First-principles data

At the PET-OMat-S (machine-learned potential) level, W₂TeO₉ (space group Cmmm, #65) (-2.4% strain applied along the [100] axis) shows a volume of 15.1 Å³ per atom.
At the PET-OMat-S (machine-learned potential) level, VReIr₆ (space group P6̄m2, #187) shows a volume of 14.3 Å³ per atom.
At the MACE-MPA-0+D3(BJ) (machine-learned potential) level, vacancy-ordered double perovskite Cs₂TeI₆ shows a volume of 45.3 Å³ per atom.
At the GGA-PBEsol level, NaMoO₃ (space group R3̄c, #167) (initial structure: R3c) shows a volume of 11.4 Å³ per atom.
At the vdW-DF-cx level, ordered W₀.₅Mo₀.₅S₃ (space group Amm2, #38) shows a volume of 20.4 Å³ per atom.
At the PET-OMat-S (machine-learned potential) level, GeS₂ (space group P6₂22, #180) shows a volume of 30.2 Å³ per atom. Experiment gives GeS2 (I-42d) a volume of 22.88 Å³/atom (diffraction).
At the r2SCAN meta-GGA level, ordered Sn₀.₇₅Si₀.₂₅ (space group R3m, #160) shows a volume of 31.2 Å³ per atom.
According to GGA-PBEsol, HfVO₄ (space group Pc, #7) (NSP calculation) has a volume of 10.4 Å³ per atom.
According to PET-OMat-S (machine-learned potential), KCdSb (space group P4/nmm, #129) (+2% (001) biaxial strain) has a volume of 34.1 Å³ per atom.
At the GGA-PBEsol level, Mo₂CrN₃ (space group R32, #155) shows a volume of 9.2 Å³ per atom.
At the GGA-PBEsol level, 4H-SiC (-4.5% (0001) biaxial strain) shows a volume of 9.5 Å³ per atom. In experiments on unstrained SiC (51-layer polytype, R3m), the volume is 10.34 Å³/atom (diffraction).
At the PET-OMat-S (machine-learned potential) level, TaMnP (space group P4/nmm, #129) shows a volume of 13.3 Å³ per atom.
According to DFT-LDA, Zn₃SeTe₂ (space group I4̄m2, #119) has a volume of 25.2 Å³ per atom.
According to PBE+D3(BJ), TaW₂ReSe₈ (space group Pmm2, #25) (-1.6% strain applied along the [001] axis) has a volume of 19.6 Å³ per atom.
At the SevenNet-l3i5 (machine-learned potential) level, WSiC2 (space group P3m1) (-3.6% biaxial strain in the (0001) plane) shows a volume of 11.1 Å³ per atom.
According to GGA-PBE, CoAl (space group Pmm2, #25) has a volume of 12.2 Å³ per atom.